First-principles data

| formula | space group | case | functional | remark | result | experiment |
|---|---|---|---|---|---|---|
| rhombohedral Cs₂K₂ZnP₂ | R3̄m | (112̄0) in-plane biaxial strain of +1.5%, no out-of-plane cell relaxation | DFT-r2SCAN | - | average nearest-neighbor distance ⟨dNN⟩ 2.905 Å; minimum first-shell coordination distance d_min of P 2.208 Å; d_max from P to its first coordination shell 2.208 Å | - |
| CrSnO2 | P63/mmc | -0.75% biaxial strain in the (11-20) plane | DFT-HSE06 | - | mean density of states in a window of roughly ±0.2 eV centred on EF 0.082 states/eV per atom; spin polarisation in the vicinity of the Fermi level 1.90 %; maximum site-projected spin moment 2.652 Bohr magnetons; strain energy per atom 0.850 meV/atom; mean in-plane stress (negative in compression) -1.892 GPa | - |
| tetragonal Ca₂NiN₂ | I4/mmm | - | DFT-HSE06 | - | average volume per atom 15.4 Å³/atom | volume = 15.56 Å³/atom (297 K, diffraction) |
| monoclinic Mg₂Ge₄Te₂SSe₃ | Cm | - | PET-OMAD-S (machine-learned potential) | doubtful: the cell and its end members may not have kept one structure | E_mix (ref. Mg₂Ge₄S₃Se₃ and Mg₂Ge₄Te₃Se₃, both Cm) -8.007 meV/atom | - |
| orthorhombic InGaS₂ | Pmn2₁ | -1.6% uniaxial strain parallel to [010] | HSE06+BSE | - | refractive index at 589 nm including excitonic effects 3.217 | - |
| Cu3Au-type PtCu₃ | - | +1% uniaxial strain parallel to [110] | DFT-r2SCAN | without LO-TO splitting | highest Γ-point phonon frequency 233 cm-1 | - |
| rhombohedral As₄Se₃ | R3̄m | external pressure of 1.5 GPa | DFT (LDA) | - | lowest zone-center optical phonon frequency (negative if imaginary) 50.39 cm-1 | - |
| cubic Al₃InSe₄ | Pm3̄m | -0.8% uniaxial strain parallel to [110] | TM | doubtful | mean density of states in a window of roughly ±0.2 eV centred on EF 0.470 states/eV per atom | - |
| orthorhombic Rb₂CuBi | Cmcm | - | DD-r²SCANH+SOC | - | calculated Eg^dir 1.655 eV | - |
| monoclinic Ba₂H₂BrCl₃ | Pm | - | DFT-HSE06 | - | calculated band gap 6.36 eV | - |
| rhombohedral Al₄BAs₅ | R3m | - | DFT-r2SCAN | - | mh* (harmonic average over directions) 0.214 m_e | - |
| monoclinic Na₂BiInTe₄ | P2/m | - | DFT-PBEsol | - | E_form -0.52 eV/atom | - |
| rhombohedral AgH₃N₃C₃O₃Cl | R3m | - | DFT-r2SCAN | - | lowest zone-center optical phonon frequency (negative if imaginary) 17.12 cm-1; mean high-frequency relative permittivity 2.670; direction-averaged n(0) 1.634; Δn (ne − no) -0.228 | - |
| trigonal PbZn₃S₃Te | P3m1 | - | BEEF-vdW | - | average volume per atom 26.4 Å³/atom | - |
| trigonal TaVCN | P3̄m1 | - | DFT-HSE06 | - | E_form -0.61 eV/atom | - |
| tetragonal Zr₂Al | I4/mcm | in the unit cell of Zr₂Si | DFT-HSE06 | - | lowest zone-center optical phonon frequency (negative if imaginary) 115.0 cm-1 | - |
| tetragonal Rb₂TeO₄ | I4/mmm | - | r²SCAN+D3(BJ) | - | lowest zone-center optical phonon frequency (negative if imaginary) 100.5 cm-1; mean high-frequency relative permittivity 3.424; direction-averaged n(0) 1.851; Δn (ne − no) -0.136 | - |
| InWO4 | Cmmm | - | DFT-r2SCAN | - | density 8.280 g cm⁻³; average nearest-neighbor distance ⟨dNN⟩ 1.984 Å; unit-cell edge length a 6.781 Å; lattice parameter b 7.007 Å; unit cell dimension c 3.062 Å; average In-site bond length (6 nearest neighbors) 2.145 Å | - |
| rhombohedral Er₂BiTe | R3̄m | external pressure of 1.5 GPa | DFT-r2SCAN | - | calculated band gap 0.00 eV | - |
| triclinic BaB₂SiTe₆ | P1 | - | DFT-r2SCAN | - | lowest zone-center optical phonon frequency (negative if imaginary) 45.15 cm-1 | - |
| tetragonal Ta₂Nb₂Co₄SiGe₃ | I4̄2m | - | WC | doubtful | mh* (harmonic average over directions) 1.164 m_e | - |
| In3Al2AsSb4 | R3m | - | DFT-PBEsol | - | average volume per atom 31.1 Å³/atom | - |
| Na2AlH5 | P4/mmm | - | vdW-DF3-opt1 | - | average volume per atom 12.0 Å³/atom | - |
| Sr4ZnCdP2As2 | Pm | - | DFT-HSE06 | - | calculated band gap 0.99 eV | - |